Mg3Sn3Se2Te4 in C2/m, no. 12 (+3% uniaxial deformation along [001]) was studied in B3LYP, where its calculated smallest direct gap equals 1.351 eV.

ZnHfO3 in R3c, no. 161 was studied in DFT-HSE06, where its calculated smallest direct gap equals 5.362 eV and its hole mass (harmonic mean over directions) equals 2.528 m_e.

C2H9N4O4As in Cc, no. 9 (under 1 GPa) was studied in DFT (LDA), where its calculated smallest direct gap equals 4.732 eV.

SnBr2 in Pnma (+1.5% uniaxial strain along [001]) was studied in GW (G₀W₀@r2SCAN), where its calculated smallest direct gap equals 3.580 eV. In experiments on unstrained SnBr2 (Pnma), the band gap is 3.4 eV.

ZrSn2PtS8 in P3m1, no. 156 was studied in DFT-HSE06, where its calculated smallest direct gap equals 2.049 eV.

Within DD-PBE0, Sr2MgH6 in P-3m1 (+1% uniaxial strain along [11-20]) is found to have a calculated smallest direct gap of 4.478 eV.

BaSrScNbO6 in R3, no. 146 was studied in revTPSS, where its calculated smallest direct gap equals 3.023 eV.

Within HSEsol, tetradymite-type Sb2SeTe2 in R-3m, no. 166 ((11-20)-plane biaxial strain: -1%) is found to have a calculated smallest direct gap of 0.161 eV. In the lab, unstrained Sb2SeTe2 (R-3m) shows a band gap of 0.34 eV (296 K, optical transmission).

Within HISS, AlGa4NP4 in R3m, no. 160 is found to have a calculated smallest direct gap of 1.377 eV.

HfSn3S6Se2 in P3m1 was studied in r2SCAN0, where its calculated smallest direct gap equals 2.560 eV and its median energy of the optical transitions equals 6.982 eV.

ordered Ga0.2Al0.8As0.2Sb0.8 in Imm2, no. 44 (under 4 GPa) was studied in DFT-HSE06, where its calculated smallest direct gap equals 1.437 eV.

Tl2CdGeO4 in I-4, no. 82 was studied in DFT-PBEsol, where its calculated smallest direct gap equals 2.049 eV.

PdN2F14 in I4/m, no. 87 ((001) plane strained biaxially by +4.5%, remaining dimensions unchanged) was studied in DD-RSH-CAM, where its calculated smallest direct gap equals 9.836 eV.

Ta3SBr7 in Cm (+3% uniaxial strain along [010], other dimensions held) was studied in HSE06+D3(BJ), where its calculated smallest direct gap equals 1.596 eV and its median energy of the optical transitions equals 6.430 eV.

C24H18N6 in P-1, no. 2 ((010) plane strained biaxially by +2.4%, remaining dimensions unchanged) was studied in r2SCAN+D3(BJ), where its calculated smallest direct gap equals 0.231 eV.

Within GW (G₀W₀@r2SCAN), Ga2B3N5 in Cm (+1.5% biaxial strain in the (010) plane) is found to have a calculated smallest direct gap of 5.003 eV.

Within DFT-HSE06, LiCuGeSe3 in P1, no. 1 is found to have a calculated smallest direct gap of 1.352 eV.

Within DFT-HSE06, ordered ScTa0.5Nb0.5O4 in Pnc2, no. 30 ((001)-plane biaxial strain: +2.4%) is found to have a calculated smallest direct gap of 4.417 eV.

Zr3Pt2NiGe3 in P3m1 was studied in DFT-HSE06, where its calculated smallest direct gap equals 1.805 eV and its hole mass (harmonic mean over directions) equals 0.425 m_e.

Within evGW0@PBEsol, BaPd2S4 in P21/m (+1.6% biaxial strain in the (001) plane) is found to have a calculated smallest direct gap of 1.899 eV.

In3ScO6 in R-3 (+3.6% shear strain between [11-20] and [0001]) was studied in DFT-HSE06, where its calculated smallest direct gap equals 3.612 eV.

La2STeH2 in P-3m1, no. 164 (+2% uniaxial deformation along [1-100]) was studied in WC, where its calculated smallest direct gap equals 1.648 eV.

In2Al4As5Sb in P3m1, no. 156 was studied in M06-SX, where its calculated smallest direct gap equals 1.214 eV.

WMo2Se4Te2 in P3m1, no. 156 (uniaxial ε_[11-20] = +3.6%, ε⊥ = 0) was studied in r2SCAN+rVV10, where its calculated smallest direct gap equals 0.591 eV.